Experimentally, unstrained NbSe2 (P-6m2) has a volume of 22.24 Å³/atom (diffraction). rev-vdW-DF2 gives NbSe2 (P6_3/mmc, #194) ((0001) plane strained biaxially by -2%) an average volume per atom of 20.9 Å³ per atom.
BLYP gives Fe5Hg (Cmmm, #65) a DOS within ~0.2 eV of E_F of 0.787 states/eV per atom, an electron spin polarization in an energy window around E_F of -32.17 % and a maximum atom-resolved spin moment of 2.473 Bohr magnetons.
EAM (force field) predicts that Fe2Pd3Pt2Ni (Pmm2, #25) has a G_VRH of 58.96 GPa, a VRH Young's modulus of 160.3 GPa, a Poisson's ratio from the Hill-averaged bulk and shear moduli of 0.359, a speed of sound (longitudinal, polycrystalline) of 4.453 km/s, a v_t (polycrystal) of 2.085 km/s and a Debye temperature from elastic constants of 293.8 K.
RPA@r²SCAN predicts that SiSeS (P2/m) has a heat of formation of -0.32 eV per atom.
OFR2 gives Fe2Ni7 (P-31m) a DOS within ~0.2 eV of E_F of 0.897 states/eV per atom, an electron spin polarization in an energy window around E_F of -66.61 % and a maximum atom-resolved spin moment of 2.706 Bohr magnetons.
PET-OMat-S (machine-learned potential) predicts that Nb2WMoSe8 (Pmm2) (remark: doubtful: it includes the strain energy of another functional's geometry) has a heat of formation of -0.70 eV per atom.
PET-OMat-S (machine-learned potential) gives Co3PdNi4 (Cm, #8) a G_VRH of 89.55 GPa, a VRH Young's modulus of 228.8 GPa, a Poisson's ratio from the Hill-averaged bulk and shear moduli of 0.278, a speed of sound (longitudinal, polycrystalline) of 5.562 km/s, a v_t (polycrystal) of 3.087 km/s and a Debye temperature from elastic constants of 454.3 K.
PBEsol+SOC gives NbGeO4 (Cmmm, #65) a DOS within ~0.2 eV of E_F of 0.262 states/eV per atom.
Experiment gives InGaZnO4 (R-3m) a density of 6.1 g/cm³ (single crystal, epitaxial film, X-ray reflectivity). r²SCAN gives InGaZnO4 (R3m, #160) a unit-cell edge length a of 3.311 Å, a unit cell dimension c of 25.76 Å, a density ρ of 6.395 g cm⁻³ and a mean NN distance of 1.981 Å.
r²SCAN gives Fe2Ru9Zn (P4/mmm) (remark: doubtful) a heat of formation of 0.20 eV per atom.
r²SCAN+rVV10 predicts that NbWMoSe6 (Cm, #8) has an average volume per atom of 21.0 Å³ per atom.
DD-r²SCANH predicts that LaYO3 (R-3) (at 6 GPa) has a calculated bandgap energy of 6.37 eV.
r²SCAN gives MgLaNi2Sb2 (P-3m1) a heat of formation of -0.70 eV per atom.
HSE gives K3AuSn4 (Pmmn, #59) (at 2 GPa) a calculated bandgap energy of 0.81 eV.
HSE06+D3(BJ) gives CCl2F3I (Cmce, #64) (uniaxially strained by -1.2% along [001]) a calculated bandgap energy of 3.37 eV.
mTASK predicts that C17H10N5O8S4 (P-1) has a harmonic average of the effective mass of holes over crystal directions of 3.005 m_e.